When Ti3C2Si MAX phase ((10-10)-plane biaxial strain: +3%) is calculated with PET-MAD-S 1.6 (machine-learned potential), the volume is 12.6 Å³ per atom. As measured, unstrained Ti3C2Si (P63/mmc) has a volume of 11.96 Å³/atom (diffraction).
When Zr4ZnC2Bi [P-6m2] is calculated with r²SCAN, the volume is 17.9 Å³ per atom.
We ran GGA-PBEsol on UFe2Si2 [I4/mmm] ((001)-plane biaxial strain: +1.5%) and found that its volume is 14.2 Å³ per atom.
We ran PET-OMat-S (machine-learned potential) on Pt5Al [P4/mmm] and found that its volume is 15.2 Å³ per atom.
When Cd2As3I [C2/c] is calculated with PET-OMAD-S+D3(BJ) (machine-learned potential), the volume is 24.8 Å³ per atom. In the lab, it shows a volume of 26.35 Å³/atom (diffraction).
When PdPtSi2 [P4mm] is calculated with SOGGA, the volume is 14.0 Å³ per atom.
We ran TM on Al5InP2As4 [P3m1] (-1% uniaxial strain along [1-100]) and found that its volume is 22.5 Å³ per atom.
When C2H4Sb4 [Cc] (external pressure of 1.5 GPa) is calculated with HSE06+D3(BJ), the volume is 15.7 Å³ per atom.